Simulation summary

compound, symmetry, theory, remark, result, measured
alpha-quartz GeO2, -, MS2, -, lattice constant a 4.979 Å; lattice constant c 5.683 Å, "a = 4.987, c = 5.652 Å (α-quartz type, 299 K)"
Ti2Na2Sb2O, I4/mmm, LAK, -, lattice constant a 4.215 Å; lattice constant c 16.501 Å, "a = 4.153, c = 16.56 Å (diffraction)"
Er, P63/mmc, HSEsol, -, lattice constant a 3.533 Å; lattice constant c 5.641 Å, a = 3.559 Å
Ca4LaO10B3, Cm, PBE+D3, -, lattice constant a 8.141 Å; lattice constant b 16.069 Å; lattice constant c 3.624 Å; cell angle β 101.35 degrees, "a = 8.168, b = 16.081, c = 3.63 Å (X-ray diffraction, on the paper's own axes)"
Ta2Tl4S11, P-1, RPBE, it relaxed far from the starting structure, lattice constant a 8.943 Å; lattice constant b 9.889 Å; lattice constant c 14.015 Å; cell angle α 74.27 degrees; cell angle β 87.67 degrees; cell angle γ 84.18 degrees, -
antifluorite Na2Te, -, DFT-PBEsol, -, lattice constant a 7.247 Å, "a = 7.31 Å (fluorite, X-ray diffraction)"
Yb3K6P5S20, C2/c, DFT-PBE, -, lattice constant a 27.718 Å; lattice constant b 12.871 Å; lattice constant c 25.780 Å; cell angle β 118.22 degrees, -
UB4, P4/mbm, DFT-PBE, -, lattice constant a 7.019 Å; lattice constant c 3.946 Å, "a = 7.075, c = 3.979 Å (UB4 type, X-ray diffraction)"
LiN3, C2/m, DFT (r2SCAN), -, lattice constant a 5.541 Å; lattice constant b 3.296 Å; lattice constant c 4.849 Å; cell angle β 105.03 degrees, "a = 5.627, b = 3.319, c = 4.979 Å (on the paper's own axes)"
pyrite-type OsS2, -, vdW-DF-cx, -, lattice constant a 5.625 Å, "a = 5.62 Å (erlichmanite, approximate value)"
Na2Zn3(SeO3)4, C2/c, hybrid DFT (HSE06), -, lattice constant a 12.547 Å; lattice constant b 6.725 Å; lattice constant c 14.734 Å; cell angle β 90.00 degrees, -
Ga4Mn, Im-3m, PBE+D3, -, lattice constant a 5.540 Å, "a = 5.596 Å (cubic PtHg4 type, 300 K, powder X-ray diffraction)"